Benchmark for Ti2InC MAX phase

Band gap
- calculated, GGA-PBE: 0.00 eV
- calculated, LDA: 0.00 eV
- calculated, PBEsol+DMFT: 0.00 eV
- calculated, PW91: 0.00 eV
- calculated, HSE: 0.00 eV
- calculated, r2SCAN-L: 0.00 eV
- calculated, LDA (VWN): 0.00 eV
- calculated, r2SCAN+SOC: 0.00 eV
- calculated, SCAN: 0.00 eV
- calculated, r²SCAN: 0.00 eV
- calculated, GGA-PBEsol: 0.00 eV
- calculated, TPSS: 0.00 eV
- calculated, r2SCAN+rVV10: 0.00 eV
- calculated, PBE+SOC: 0.00 eV
- measured: 0 eV (a metal, no gap)

Lattice constant a
- calculated, r²SCAN: 3.131 Å
- calculated, r2SCAN+D4: 3.125 Å
- calculated, r2SCANh: 3.122 Å
- calculated, PBE0: 3.114 Å
- calculated, HSE: 3.115 Å
- calculated, GGA-PBEsol: 3.108 Å
- calculated, LDA: 3.081 Å
- calculated, LAK: 3.159 Å
- calculated, RPBE: 3.167 Å
- calculated, GGA-PBE: 3.145 Å
- calculated, vdW-DF3-opt2: 3.124 Å
- calculated, BLYP: 3.191 Å
- calculated, BEEF-vdW: 3.147 Å
- calculated, revPBE: 3.161 Å
- measured: 3.13 Å (MAX phase)
- measured: 3.134 Å (polycrystal, X-ray diffraction)
- measured: 3.133 Å (211 MAX phase, hexagonal, powder, 300 K, synchrotron XRD)

Resistivity at 300 K
- calculated, phonons alone in r2SCAN, at 300 K: 11.78 μΩ cm
- calculated, GGA-PBEsol: 11.54 μΩ cm
- calculated, r²SCAN: 11.87 μΩ cm
- measured: 20 μΩ cm (polycrystal, 295 K)